Calculated properties

orthorhombic La₂O₅Ti (+1.6% axial strain in the [100] direction) was studied in r²SCANh, where its calculated E_g (direct) equals 4.876 eV.
zinc-blende AlSb (at 1.5 gigapascals) was studied in revTPSS, where its calculated E_g (direct) equals 1.966 eV. Experimentally, AlSb (F-43m) at ambient pressure has a smallest direct gap of 2.27 eV (300 K).
CdMgS₃Zn (P3m1) was studied in DFT (PBE), where its calculated E_g (direct) equals 1.812 eV.
Within r²SCAN+D3(BJ), wurtzite AlP is found to have a calculated E_g (direct) of 2.955 eV. When AlP (phase not stated) is measured, the smallest direct gap is 3.62 eV (77 K).
Within r²SCAN+rVV10, a 2D slab of ClGaTe is found to have a calculated E_g (direct) of 2.855 eV.
Hf3Si3N8 (Imm2) (at 4 GPa) was studied in HSE06@PBE, where its calculated E_g (direct) equals 3.410 eV.
K₃Sb (P6₃/mmc) was studied in GLLB-SC, where its calculated E_g (direct) equals 2.413 eV. When it is measured, the band gap is 1.1 eV (hexagonal, Na3As type, n-type).
Within GW (G₀W₀@PBE), Ge₂SSe (P2₁/m) (+0.75% axial strain in the [010] direction) is found to have a calculated E_g (direct) of 1.441 eV. When unstrained Ge2SSe (alloy, Pnma) is measured, the smallest direct gap is 1.38 eV (polarised absorption and photoreflectance).